DFT results

We ran PBEsol on ScVSi (P4/nmm) and found that its DOS within ~0.4 eV of E_F is 0.835 states/eV per atom, its spin polarisation near the Fermi level is 0.19 %, its maximum zone-centre vibrational frequency of the computational cell is 375.5 cm-1 and its largest on-site spin moment is 0.152 μ_B.
We ran PET-OMAD-S (machine-learned potential) on NaMgTeI (P3m1) and found that its G_VRH is 9.29 GPa, its VRH-averaged elastic modulus E is 24.44 GPa, its c11 is 38.46 GPa, its c12 is 14.83 GPa, its c13 is 13.15 GPa and its c33 is 39.15 GPa.
We ran PBEsol on SrSc2TiO6 (P-3m1) (remark: without LO-TO splitting) and found that its ω_max(Γ) is 787 cm-1.
When Pd3AgCu2 (P4/mmm) is calculated with r²SCAN (remark: doubtful), the c-axis Drude plasma frequency is 4.757 eV.
We ran rVV10 on MoBr6 (P-31m) (external pressure of 1.5 GPa) (remark: doubtful: the gap is so narrow that the bands may be crossed or inverted) and found that its calculated band gap E_g is 0.06 eV.
When MgZn2As2 (P-3m1) is calculated with r²SCAN, the hole eff. mass (directional harmonic avg.) is 0.229 m0.
When CaMgAsI (R-3m) is calculated with HSE06+D3, the volume is 29.6 Å³/atom.
We ran vdW-DF2 on zinc-blende InN (-0.8% biaxial strain parallel to (001)) and found that its volume is 17.0 Å³/atom. When unstrained InN (P63mc) is measured, the volume is 15.39 Å³/atom (diffraction).
We ran HSE06 on Hg3ZnTe4 (Pm) (-3.6% uniaxial strain along [100]) and found that its calculated direct band gap is 0.537 eV.
When CdHg2Se2Te (Imm2) (lattice parameters set to MgHg2Se2Te values) is calculated with r²SCAN (remark: without LO-TO splitting), the ω_max(Γ) is 184 cm-1.
We ran r²SCAN on ordered CsCo2Se1.5S0.5 (Amm2) and found that its calculated band gap E_g is 0.00 eV.
When BaSrCa2P2O (I4mm) (-0.5% [001] uniaxial strain) is calculated with r²SCAN, the minimum optical phonon frequency ω_min at the Γ point (imaginary modes negative) is 82.09 cm-1.
When Zn3BeN2O (P4/mmm) is calculated with SevenNet-0 (machine-learned potential), the c44 is 40.93 GPa, the VRH Poisson's ratio is 0.390, the v_L (polycrystal) is 5.812 km/s, the isotropic aggregate V_S is 2.468 km/s and the θ_D^el is 382.2 K.
We ran HSE06 on Cs4BeBi2 (R-3m) and found that its unit-cell parameter a is 6.568 angstrom, its cell length c is 29.98 angstrom, its mass density is 4.264 g/cm3, its mean nearest-neighbour distance is 3.239 angstrom and its average distance between Cs and its 11 nearest neighbours is 4.296 angstrom.
We ran PBEsol on TaTiSi2P2 (P4mm) and found that its mass density is 6.598 g/cm3, its mean nearest-neighbour distance is 2.503 angstrom, its unit-cell parameter a is 3.376 angstrom, its cell length c is 7.661 angstrom and its mean bond length between the Ti site and its 9 nearest neighbours is 2.594 angstrom.
We ran rev-vdW-DF2 on Cd2Al (P-62m) (remark: doubtful) and found that its DOS within ~0.2 eV of E_F is 0.375 states/eV per atom.
When La2PdPtIn2Ga4 (C222) is calculated with MS-PBEl, the volume is 20.9 Å³/atom.
We ran HSE06+D3 on ordered In0.5Ga0.5S0.5Se0.5 (P6_3mc) (strained +1.5% in shear between [1-100] and [0001]) and found that its calculated direct band gap is 1.655 eV, its energy difference ΔE with respect to the unstrained lattice is -0.420 meV per atom and its shearing stress (τ) is 0.072 GPa.
When Ba2Ga2AlSi (P-4m2) is calculated with MACE-MPA-0 (machine-learned potential), the maximum zone-centre vibrational frequency of the computational cell is 227.2 cm-1 and the formation energy referenced to the P4/nmm phases of BaGaAl and BaGaSi is 13.87 meV per atom.
When Mn2GaSi (P4/mmm) (lattice parameters set to Mn2AlSi values) is calculated with r²SCAN (remark: doubtful: the cells may be in different spin or electronic states, so their differences needn't come from the stated change), the magnetic moment is 1.11 μB/atom.
When W2GaC (Cm) is calculated with r²SCAN, the DOS within ~0.4 eV of E_F is 0.544 states/eV per atom.
We ran PBEsol on ordered Cs0.75K0.25H (Cmmm) and found that its static dielectric constant ε_0 is 11.1.
We ran PET-OMAD-S (machine-learned potential) on Mg6SnO8 (Fm-3m) and found that its volume is 10.4 Å³/atom.
When antiperovskite Ca3SnO (Pm-3m) (-3% uniaxial strain along [111]) is calculated with r²SCAN, the unit-cell parameter a is 4.785 angstrom, the mass density is 3.866 g/cm3, the mean nearest-neighbour distance is 2.583 angstrom, the distance from tin to the closest atom in its first coordination shell is 3.344 angstrom, the longest Sn–neighbour distance in the first coordination sphere is 3.423 angstrom and the strain averaged over the two transverse directions is 0.479 %. Experiment gives unstrained Ca3SnO (cubic antiperovskite, Pm-3m) a = 4.83 Å.